Simulation summary

[DFT-PBEsol] tetragonal sodium niobium oxide (space group P4mm, no. 99): volume = 12.4 Å³/atom; vs experimental value: NaNbO3 (Pbcm): volume = 11.89 Å³/atom (diffraction)
[PET-OMat-S (machine-learned potential)] tetragonal AgLi (space group P4/mmm, no. 123): bulk modulus = 39 GPa
[DFT-PBEsol] rhombohedral ordered Sc0.5Al0.5N (space group R3m, no. 160), -0.75% equibiaxial strain in (10-10) (remark: without LO-TO splitting): top optical phonon = 695 cm-1
[DFT-PBEsol] tetragonal NaAlSi (space group P4/nmm, no. 129), +2.25% equibiaxial strain in (001): strain normal to the (001) plane = -1.347 %
[DFT-PBE] orthorhombic LaLuAl2O6 (space group Imm2, no. 44): mean electron mass = 0.91 m_e
[PW91] trigonal ordered Cd0.5Hg0.5Te (space group P3m1, no. 156): bulk modulus = 37 GPa
[hybrid DFT (HSE06)] SnSi3 (space group P3m1), +1.6% biaxial strain in the (0001) plane: calculated smallest direct gap = 0.365 eV
[DFT (LDA)] trigonal ZrSn4S8Se2 (space group P3m1, no. 156), +1% equibiaxial strain in (0001): mean electron mass = 0.53 m_e
[hybrid DFT (HSE06)] cadmium(II) iodide, freestanding sheet: electron affinity = 3.64 eV
[GFN1-xTB (tight binding)] CSi5 (space group P3m1): elastic constant C44 = 45.36 GPa
[DFT (LDA)] tetragonal Sc2GaN3 (space group I4/mmm, no. 139), in the unit cell of Sc2InN3 (remark: without LO-TO splitting): top optical phonon = 578 cm-1
[DFT-PBE] GaAlN2 (space group Pmn21), -1.2% uniaxial strain along [100]: lattice constant a = 3.134 Å, lattice constant b = 5.515 Å, lattice constant c = 5.146 Å, density = 4.657 g/cm³, mean distance to the nearest neighbour = 1.911 Å, shortest distance from Al to its first shell of neighbours = 1.894 Å
[DFT (r2SCAN)] Al2Mo (space group P-3m1): density of states within about 0.2 eV of the Fermi level = 0.544 states/eV per atom, mean Fermi velocity = 4.371 10⁵ m/s
[PBE0@PBE] Lu2Si2O7 (space group C2/m): calculated band gap = 7.42 eV; vs experimental value: optical gap = 7.15 eV (10 K, exciton peak in synchrotron VUV luminescence excitation)
[DFT-PBEsol] monoclinic Ag5CuSn2 (space group Pm, no. 6), -0.5% uniaxial strain parallel to [001]: longest distance from Ag to its first shell of neighbours = 3.021 Å
[DFT-PBEsol] YSb (space group Fm-3m), on the lattice of YAs: bulk modulus = 129 GPa; vs experimental value: unstrained YSb (NaCl type, Fm-3m): bulk modulus = 66 GPa
[DFT-PBE] orthorhombic ordered Mg0.2Zn0.8Se0.2Te0.8 (space group Imm2, no. 44), +1.2% uniaxial strain parallel to [001]: longest distance from Mg to its first shell of neighbours = 2.791 Å, mean transverse strain = -0.422 %
[HSE06@PBE] orthorhombic Ge2SbS2I3 (space group Cmcm, no. 63), under 2 GPa: calculated band gap = 1.32 eV
[r²SCAN+rVV10+SOC] rhombohedral Al4Te3 (space group R-3m, no. 166): density of states within about 0.2 eV of the Fermi level = 0.350 states/eV per atom
[DFT-PBEsol] Cu3Au-type MnPt3: lowest optical phonon at the zone centre (negative if imaginary) = 125.0 cm⁻¹
[rev-vdW-DF2] ScB5N6 (space group P3m1) (remark: doubtful: it includes the strain energy of another functional's geometry): energy of formation = -0.82 eV/atom
[PET-OMAD-S (machine-learned potential)] hexagonal ZnCdAsCl (space group P-6m2, no. 187): lowest optical phonon at the zone centre (negative if imaginary) = -34.74 cm⁻¹
[DFT-PBEsol] dhcp cobalt metal (space group P63/mmc, no. 194): volume = 10.4 Å³/atom; vs experimental value: Co (Fm-3m): volume = 11.13 Å³/atom (291 K, diffraction)
[DFT (r2SCAN)] Ba2SrPb3O9 (space group Pm) (remark: doubtful): calculated band gap = 0.00 eV
[DFT-PBEsol] monoclinic GeSi5C6 (space group Cm, no. 8): energy of formation = -0.16 eV/atom
[DFT-PBE] L10 NiPt: net moment = 0.49 μB/atom; vs experimental value: Ni0.5Pt0.5 (alloy, Fm-3m): saturation moment per atom = 0.22 μB (average moment per atom)
[DFT-PBEsol] rhombohedral CaFe2HfO6 (space group R32, no. 155): net moment = 0.57 μB/atom
[EAM (force field)] FeCo3PtNi3 (space group P-4m2) (remark: without LO-TO splitting): top optical phonon = 306 cm-1
[HSEsol] anatase titania (space group I41/amd, no. 141): calculated smallest direct gap = 3.953 eV; vs experimental value: smallest direct gap = 3.5 eV (anatase)
[DFT-PBE] orthorhombic KV6Au4 (space group Fddd, no. 70): net moment = 0.00 μB/atom
[SevenNet-0+D3(BJ) (machine-learned potential)] Mo2Se3Te (space group P3m1), +1.2% biaxial strain in the (0001) plane: volume = 21.5 Å³/atom
[DFT-PBE] NiSi2 (space group Fm-3m), -1% biaxial strain in the (111) plane (remark: without LO-TO splitting): top optical phonon = 324 cm-1